[PBEsol] cotunnite hafnium oxide in Pnma, #62, substitutional Li impurity at the Hf site, 1 in 8: lattice constant a = 5.538 Å, lattice constant b = 3.264 Å, lattice constant c = 6.472 Å, mean distance from the doped site to its 9 nearest neighbours = 2.348 Å, change in volume per atom = -0.421 %
[PBEsol] Ba2P in Cmce, #64: lattice constant a = 4.570 Å, lattice constant b = 7.854 Å, lattice constant c = 16.02 Å
[HSE06] NaAlSe2 in I4/mcm, #140: lattice constant a = 7.643 Å, lattice constant c = 6.335 Å, density = 3.731 g/cm³, mean distance to the nearest neighbour = 2.599 Å, shortest distance between two atoms = 2.409 Å; vs observed: a = 7.76, c = 6.16 Å (diffraction cell quoted from ICSD 44704)
[r2SCAN] Ti3Ni2Si4 in C2/m, #12, substitutional Ag impurity at the Ni site, 1 in 8: lattice constant a = 9.378 Å, lattice constant b = 3.841 Å, lattice constant c = 7.405 Å, mean distance from the doped site to its 4 nearest neighbours = 2.405 Å, change in volume per atom = 1.881 %
[r2SCAN] Y6ZnTe3S2 in C2/m: lattice constant a = 7.163 Å, lattice constant b = 12.38 Å, lattice constant c = 7.411 Å
[HSE06] α-silicon nitride, substitutional Li impurity at the Si site (site 1 of 2), 1 in 24: lattice constant a = 7.759 Å, lattice constant c = 5.645 Å, mean distance from the doped site to its 4 nearest neighbours = 1.921 Å, change in volume per atom = 1.149 %
[PBEsol] FeNi5Ga2 in I4/mmm, #139: lattice constant a = 3.675 Å, lattice constant c = 13.29 Å, density = 9.042 g/cm³, mean distance to the nearest neighbour = 2.466 Å, shortest distance between two atoms = 2.461 Å
[r2SCAN+D3(BJ)] Zr2TiSnS8 in P2/m, #10, substitutional Te impurity at the S site (site 2 of 4), 1 in 16: lattice constant a = 6.335 Å, lattice constant b = 3.619 Å, lattice constant c = 11.87 Å, mean distance from the doped site to its 3 nearest neighbours = 2.888 Å, change in volume per atom = 3.164 %
[r2SCAN] HfZrTiN3 in P-6m2, #187, substitutional Ta impurity at the Hf site (site 1 of 2), 1 in 8: lattice constant a = 3.087 Å, lattice constant c = 16.04 Å, mean distance from the doped site to its 6 nearest neighbours = 2.201 Å, change in volume per atom = -0.442 %
[r2SCAN] IrCu2 in P-3m1, #164, substitutional Co impurity at the Cu site, 1 in 18: lattice constant a = 2.645 Å, lattice constant c = 6.300 Å, mean distance from the doped site to its 12 nearest neighbours = 2.607 Å, change in volume per atom = 0.140 %
[r2SCAN] ordered LiIn0.5Ga0.5Se2 in I-4, #82: lattice constant a = 5.931 Å, lattice constant c = 11.29 Å
[r2SCAN+D3(BJ)] YInSe3 in R3m, #160: lattice constant a = 4.138 Å, lattice constant c = 28.98 Å
[r2SCAN] IrB (iridium monoboride) in Cmcm, #63, substitutional Cu impurity at the Ir site, 1 in 16: lattice constant a = 3.962 Å, lattice constant b = 5.914 Å, lattice constant c = 3.940 Å, mean distance from the doped site to its 5 nearest neighbours = 2.175 Å, change in volume per atom = 0.407 %
[r2SCAN] Co2ZrSi2 in I4/mmm, #139, substitutional Ga impurity at the Co site, 1 in 10: lattice constant a = 3.727 Å, lattice constant c = 9.720 Å, mean distance from the doped site to its 4 nearest neighbours = 2.376 Å, change in volume per atom = 1.668 %
[r2SCAN] LaGa2Si2 in P-3m1, #164: lattice constant a = 4.306 Å, lattice constant c = 6.799 Å, density = 5.088 g/cm³, mean distance to the nearest neighbour = 2.629 Å, mean distance from Si to its 4 nearest neighbours = 2.521 Å
[r2SCAN] Hf4AlC2Sb in P-6m2, #187, substitutional Bi impurity at the Sb site, 1 in 4: lattice constant a = 3.329 Å, lattice constant c = 14.12 Å, mean distance from the doped site to its 12 nearest neighbours = 3.176 Å, change in volume per atom = 0.551 %
[r2SCAN] BeHg3Te4 in I-42m, Au substituting for Hg (site 2 of 2), 1 in 12: lattice constant a = 6.301 Å, lattice constant c = 12.63 Å, mean distance from the doped site to its 4 nearest neighbours = 2.721 Å, change in volume per atom = -1.188 %
[PBEsol] Rb4NiO4 in C2/m, #12: lattice constant a = 9.367 Å, lattice constant b = 6.349 Å, lattice constant c = 6.155 Å
[r2SCAN] Nb4ZnC2P in P-6m2, #187, substitutional Ga impurity at the Zn site, 1 in 4: lattice constant a = 3.236 Å, lattice constant c = 12.45 Å, mean distance from the doped site to its 6 nearest neighbours = 2.838 Å, change in volume per atom = -0.099 %
[r2SCAN] CoAl6 in Fmmm, #69: lattice constant a = 3.920 Å, lattice constant b = 3.924 Å, lattice constant c = 26.54 Å, density = 3.592 g/cm³, mean distance to the nearest neighbour = 2.635 Å, mean distance from Co to its 12 nearest neighbours = 2.558 Å
[HSE06] ordered Cs0.2Rb0.8F in C2/m, #12: lattice constant a = 13.53 Å, lattice constant b = 4.075 Å, lattice constant c = 9.999 Å
[HSE06] CsLiSeO4 in F-43m: lattice constant a = 8.164 Å, density = 3.453 g/cm³, mean distance to the nearest neighbour = 1.924 Å, shortest distance between two atoms = 1.630 Å
[r2SCAN] Be2SSe in P-4m2: lattice constant a = 3.547 Å, lattice constant c = 5.013 Å
[r2SCAN] ordered CdS0.25Se0.25Te0.5 in I-42m, #121: lattice constant a = 6.302 Å, lattice constant c = 12.49 Å
[r2SCAN] Sc2BiSbTe6, substitutional P impurity at the Te site (site 1 of 6) in a sheet, 1 in 12: lattice constant a = 4.253 Å, lattice constant b = 7.370 Å, height between the outermost atoms = 7.192 Å, mean distance from the doped site to its 3 nearest neighbours = 2.596 Å, change in area per atom = -0.400 %
[PBEsol] FeAu2Zn in Fm-3m: lattice constant a = 6.206 Å, density = 14.32 g/cm³, mean distance to the nearest neighbour = 2.687 Å, mean distance from Fe to its 8 nearest neighbours = 2.687 Å
[r2SCAN] HgN2 in C2/m, #12, substitutional In impurity at the Hg site, 1 in 12: lattice constant a = 3.318 Å, lattice constant b = 5.930 Å, lattice constant c = 7.492 Å, mean distance from the doped site to its 10 nearest neighbours = 3.387 Å, change in volume per atom = -7.920 %
[r2SCAN] ordered SnS0.75Se0.25Te in Cm, #8: lattice constant a = 13.66 Å, lattice constant b = 7.953 Å, lattice constant c = 7.848 Å
[r2SCAN] K2ScTlI6 in R3, #146, substitutional Ba impurity at the K site (site 1 of 2), 1 in 8: lattice constant a = 8.489 Å, lattice constant c = 21.90 Å, mean distance from the doped site to its 6 nearest neighbours = 3.479 Å, change in volume per atom = 0.648 %
[r2SCAN] La3CuSiSe7 in P6_3, #173, substitutional Bi impurity at the Se site (site 2 of 3), 1 in 14: lattice constant a = 10.83 Å, lattice constant c = 6.189 Å, mean distance from the doped site to its nearest neighbour = 2.608 Å, change in volume per atom = 2.224 %
[r2SCAN] LaPtSi2 in C2/c, #15, substitutional Ga impurity at the Si site (3-fold site), 1 in 16: lattice constant a = 4.368 Å, lattice constant b = 17.01 Å, lattice constant c = 4.265 Å, mean distance from the doped site to its 3 nearest neighbours = 2.514 Å, change in volume per atom = 0.577 %
[r2SCAN] ordered Sc0.125Ga0.5Al0.375N in Cm, #8: lattice constant a = 11.70 Å, lattice constant b = 3.191 Å, lattice constant c = 11.06 Å